{"compound": "HoRhZn", "space_group": "Pnma", "method": "r2SCAN", "ΔEf [eV atom⁻¹]": -0.79}
{"compound": "Zr3YN5", "space_group": "Cm", "method": "r2SCAN", "ΔEf [eV atom⁻¹]": -1.83}
{"compound": "Ga2CaO4", "space_group": "Cmcm", "method": "r2SCAN", "ΔEf [eV atom⁻¹]": -2.41}
{"compound": "ZrMgN2", "space_group": "P3m1", "method": "r2SCAN", "ΔEf [eV atom⁻¹]": -1.51}
{"compound": "HfCs2O3", "space_group": "Cmcm", "method": "HSE06", "ΔEf [eV atom⁻¹]": -2.38}
{"compound": "SnSrNa6O6", "space_group": "R3", "method": "r2SCAN+rVV10", "ΔEf [eV atom⁻¹]": -1.75}
{"compound": "Pa3O4N2Cl", "space_group": "R-3m", "method": "PBE", "ΔEf [eV atom⁻¹]": -2.85}
{"compound": "ZrSiTe", "space_group": "Cmcm", "method": "PBE", "ΔEf [eV atom⁻¹]": -0.81}
{"compound": "PdHg2", "space_group": "P-3m1", "method": "r2SCAN", "ΔEf [eV atom⁻¹]": -0.02}
{"compound": "ZrNF", "space_group": "P4/nmm", "method": "HSE06+D3", "ΔEf [eV atom⁻¹]": -2.38}
{"compound": "In2TeO6", "space_group": "P42/mnm", "method": "r2SCAN+rVV10", "ΔEf [eV atom⁻¹]": -1.63}
{"compound": "MgAc2Lu", "space_group": "Fm-3m", "method": "r2SCAN", "ΔEf [eV atom⁻¹]": 0.03}
{"compound": "V2TlCs3O6F2", "space_group": "P-3m1", "method": "r2SCAN", "ΔEf [eV atom⁻¹]": -2.51}
{"compound": "KHF2", "space_group": "Pnnm", "method": "r2SCAN", "ΔEf [eV atom⁻¹]": -2.41, "lab value": "KHF2 (I4/mcm): formation enthalpy = -927.8 kJ/mol, or -2.404 eV/atom (298.15 K, evaluated thermochemical table)"}
{"compound": "ordered In0.25Al0.75N", "space_group": "Pmn21", "method": "r2SCAN", "ΔEf [eV atom⁻¹]": -1.23}
{"compound": "CuBaP", "space_group": "P63/mmc", "method": "r2SCAN", "ΔEf [eV atom⁻¹]": -0.89}
{"compound": "PtIr2Ni2", "space_group": "I4/mmm", "method": "r2SCAN", "ΔEf [eV atom⁻¹]": -0.03}
{"compound": "villiaumite (NaF)", "method": "r2SCAN", "ΔEf [eV atom⁻¹]": -2.95, "lab value": "formation enthalpy = -576.6 kJ/mol (villiaumite)"}
{"compound": "GaScO2", "space_group": "R3m", "method": "HSE06+D3", "ΔEf [eV atom⁻¹]": -2.41}
{"compound": "CoAcSb2", "space_group": "P4/nmm", "method": "r2SCAN", "ΔEf [eV atom⁻¹]": -0.68}
{"compound": "Cs2Li3InO4", "space_group": "Ccce", "method": "r2SCAN", "ΔEf [eV atom⁻¹]": -1.74}
{"compound": "V2TaB6", "space_group": "P6/mmm", "method": "r2SCAN", "ΔEf [eV atom⁻¹]": -0.73}
{"compound": "Ag3AsS3", "space_group": "R3c", "method": "r2SCAN+rVV10", "ΔEf [eV atom⁻¹]": -0.15, "lab value": "formation enthalpy = -111.3 kJ/mol (powder, 298 K, high-temperature reaction calorimetry)"}
{"compound": "AcCoO3", "space_group": "Pm-3m", "system": "no spin", "method": "r2SCAN", "ΔEf [eV atom⁻¹]": -2.51}